r2SCAN gives GeCSe<sub>4</sub> (space group #5) (remark: doubtful: it includes the strain energy of another functional's geometry) a heat of formation of 0.28 eV atom⁻¹.
GW (G₀W₀@PBE) predicts that 1T-HfS<sub>2</sub> ([1-100], [0001] shear strain component = +1.12%) has a computed bandgap energy of 1.78 eV. As measured, unstrained HfS2 (CdI2-type layered hexagonal, P-3m1) has a band gap of 2.01 eV (single crystal, 300 K, optical absorption).
PBEsol gives ordered Zr<sub>0.5</sub>Hf<sub>0.5</sub>N (space group #123) a D(E) averaged from about 0.2 eV below to about 0.2 eV above E<sub>F</sub> of 0.318 states/eV per atom and a mean Fermi speed of 9.893 10⁵ m/s.
PBE predicts that LiInAsCl (space group #187) (using the LiInPCl cell parameters) has a D(E) averaged from about 0.2 eV below to about 0.2 eV above E<sub>F</sub> of 0.853 states/eV per atom and a mean Fermi speed of 2.443 10⁵ m/s.
PBE predicts that ordered Ta<sub>0.75</sub>Nb<sub>0.25</sub>C (space group #12) (+1% [001] uniaxial strain, lateral dimensions fixed) has a computed bandgap energy of 0.00 eV.
RPBE predicts that ordered Ta<sub>0.5</sub>Nb<sub>0.5</sub>Al<sub>3</sub> (space group #187) has a D(E) averaged from about 0.2 eV below to about 0.2 eV above E<sub>F</sub> of 0.470 states/eV per atom.
PBEsol predicts that ordered Mg<sub>0.375</sub>Cd<sub>0.125</sub>Zn<sub>0.5</sub>O (space group #6) has a heat of formation of -1.86 eV atom⁻¹.
PBE predicts that CdCoTe<sub>2</sub> (space group #115) (using the CdMnTe<sub>2</sub> cell parameters) has a mean nearest-neighbour (NN) spacing of 2.729 Å and a mean distance d<sub>avg</sub> of the 4 nearest atoms from the Co site of 2.663 Å.
PBE+D3(BJ) gives ordered In<sub>0.5</sub>Ga<sub>0.5</sub>O (space group #187) a heat of formation of -1.21 eV atom⁻¹.
PBE gives a 2D sheet of AlN (+1.6% uniaxial strain along the shortest lattice vector) an E<sub>vac</sub> − E<sub>VBM</sub> of 5.31 eV.
PBE predicts that Hg<sub>3</sub>SiO<sub>5</sub> (space group #129) has a volume per atom of 14.4 Å3/atom.
LDA predicts that rock-salt AgCl (space group Fm-3m) (+1% biaxial strain in the (001) plane) has a mass per unit volume of 6.132 g cm⁻³, a mean nearest-neighbour (NN) spacing of 2.650 Å, a distance from silver to the closest atom in its first coordination shell of 2.650 Å, a longest center-to-vertex distance in the Ag coordination polyhedron of 2.706 Å and an ε<sub>⊥</sub> (normal to the (001) plane) of -1.095 %. Experimentally, unstrained AgCl (cerargyrite, Fm-3m) has a density of 5.6 g/cm³.
rVV10 gives Pt3Se4Te2 (space group P3m1) a computed bandgap energy of 0.00 eV.
PBEsol gives CoNiSi<sub>4</sub> (space group #123) (under 6 GPa) a volumetric change of -3.014 %.
PBEsol gives Pt<sub>2</sub>MnGa (space group #225) a magnetization M of 1.01 μ_B/atom.
SevenNet-0 (machine-learned potential) gives ordered In<sub>1.5</sub>Al<sub>0.5</sub>O<sub>3</sub> (space group #146) a bulk modulus K of 160 GPa.